First-principles data

compound; space group; system; functional; v_L (polycrystal) [km s⁻¹]; v_t (polycrystal) [km s⁻¹]; elastic-constant Debye temperature T_D [K]; measured
GaSb; F-43m; lattice parameters set to InSb values; r²SCAN; 3.243; 2.271; 223.9; unstrained GaSb (sphalerite, F-43m): Debye temperature 267 K (298 K)
half-Heusler YPdSb; F-43m; -; SevenNet-l3i5+D3(BJ) (machine-learned potential); 4.280; 2.144; 251.1; -
TaWCo4; F-43m; -; EAM (force field); 4.916; 2.446; 348.1; -
α-Ca; -; -; PET-OMat-S (machine-learned potential); 4.217; 2.303; 219.9; longitudinal speed of sound 4180 m/s, or 4.18 km/s (fcc (A1), 348 K), transverse speed of sound 2.49 km/s, Debye temperature 219 K
CuCd3; Pm-3m; -; PET-OMat-S (machine-learned potential); 3.234; 1.419; 178.5; -
L12 LaSn3; Pm-3m; -; GGA-PBE; 3.509; 1.924; 210.3; Debye temperature 205 K (calorimetric, experimental value quoted from Bucher et al.)
B3 ZnO; -; -; PET-OMat-S (machine-learned potential); 5.793; 2.748; 397.7; "ZnO (P63mc): transverse speed of sound 2835 m/s (ceramic, microwave sintered, extrapolated to zero porosity, ultrasonic velocity), Debye temperature 416 K; ZnO (hexagonal, point group 6mm, P63mc): longitudinal speed of sound 6400 m/s (single crystal, extensional mode)"
ordered Cd0.75Zn0.25S; P-43m; lattice parameters set to Cd3ZnSe4 values; SevenNet-0 (machine-learned potential); 3.481; 2.053; 222.2; -
Pd3Li; Pm-3m; lattice parameters set to Pd3Sn values; PET-OMAD-S (machine-learned potential); 3.546; 1.941; 257.5; -
B1 InN; -; -; GGA-PBEsol; 6.043; 3.513; 495.7; InN (P63mc): Debye temperature 660 K (298 K)
NaCl-type SnSe; -; -; GGA-PBE; 3.865; 2.242; 244.8; "SnSe (Pnma): transverse speed of sound 1250 m/s (ultrasonic pulse echo); SnSe (phase not stated): Debye temperature 210 K (80 K); SnSe (α, Pnma): longitudinal speed of sound 2717 m/s, or 2.717 km/s"
C15 Laves phase BaPd2; Fd-3m; -; MACE-MPA-0 (machine-learned potential); 3.481; 1.789; 211.0; -